Calculated properties

## Pd2Ag5Au2 in P-1
r2SCAN results
cell volume per atom: 16.7 Å³/atom

## LiVSiO4 in Cmcm
r2SCAN+U+rVV10 results
cell volume per atom: 9.6 Å³/atom

## AsGeY2 in Cmcm
r2SCAN results
cell volume per atom: 23.9 Å³/atom

## FeLiP in P4/nmm
r2SCAN results
cell volume per atom: 14.0 Å³/atom

## Cu2O5S2Sc2Sr3 in I4/mmm
r2SCAN+rVV10 results
cell volume per atom: 15.1 Å³/atom
observed: volume = 15.42 Å³/atom (diffraction)

## Fe2O4Sr in P2_1/c
r2SCAN+U results
cell volume per atom: 14.4 Å³/atom
observed: volume = 14.32 Å³/atom (diffraction)

## Ca3Co2O7 in Cmc2_1
r2SCAN+U results
cell volume per atom: 10.9 Å³/atom

## HfOS in P2_13
r2SCAN+rVV10 results
cell volume per atom: 15.1 Å³/atom

## LaV3O9 in P21/m
r2SCAN results
cell volume per atom: 13.3 Å³/atom

## Ir3Si2 in P-3m1
r2SCAN results
cell volume per atom: 14.1 Å³/atom

## CV2 in P-3m1
r2SCAN results
cell volume per atom: 10.8 Å³/atom
observed: CV2 (Pbcn): volume = 10.99 Å³/atom (diffraction)

## MnTi3Se6 in R-3
r2SCAN+rVV10 results
cell volume per atom: 20.7 Å³/atom

## CuInTeS in Cc
HSE06 results
cell volume per atom: 25.7 Å³/atom

## beta-CuNa2O7P2
r2SCAN+U results
cell volume per atom: 12.7 Å³/atom
observed: volume = 12.77 Å³/atom (diffraction)

## AuPtTi6 in Pm-3
r2SCAN results
cell volume per atom: 16.2 Å³/atom

## hexagonal GaInO3
r2SCAN results
cell volume per atom: 11.5 Å³/atom
observed: volume = 11.42 Å³/atom (diffraction)

## Zr6ZnO in P-1
r2SCAN results
cell volume per atom: 19.6 Å³/atom

## Al2Se3 in R-3c
r2SCAN results
cell volume per atom: 20.5 Å³/atom
observed: Al2Se3 (Cc): volume = 24.63 Å³/atom (diffraction)

## MgPRh2 in Pnma
r2SCAN results
cell volume per atom: 14.3 Å³/atom

## AlKO3Rb2 in Cmme
r2SCAN results
cell volume per atom: 18.1 Å³/atom

## H2PbPr2 in I4/mmm, non-spin-polarized
r2SCAN results
cell volume per atom: 20.2 Å³/atom

## Cu3SiTe4 in I-42m
r2SCAN+rVV10 results
cell volume per atom: 25.2 Å³/atom

## erythrite (Co3(AsO4)2·8H2O)
r2SCAN+U+rVV10 results
cell volume per atom: 8.2 Å³/atom

## Ba8Y4CuMo3O24 in I4/mmm
r2SCAN+U+rVV10 results
cell volume per atom: 14.8 Å³/atom

## HgMoO4 in I4_1/a
r2SCAN results
cell volume per atom: 13.0 Å³/atom
observed: HgMoO4 (C2/c): volume = 13.58 Å³/atom (diffraction)

## Ag4Se4Zr in I-42m
r2SCAN results
cell volume per atom: 26.1 Å³/atom

## CaNi5 in P6/mmm
r2SCAN results
cell volume per atom: 13.4 Å³/atom

## Mg4O5V in R-3m
r2SCAN+U results
cell volume per atom: 9.4 Å³/atom

## BBa3O3Sb in P6_3/mmc
r2SCAN results
cell volume per atom: 24.8 Å³/atom

## BiInTi6 in Amm2
PBEsol results
cell volume per atom: 17.8 Å³/atom

## CaFeLaMoO6 in Pc
r2SCAN+U results
cell volume per atom: 12.2 Å³/atom

## Hg5Sr in C2/m
r2SCAN results
cell volume per atom: 26.4 Å³/atom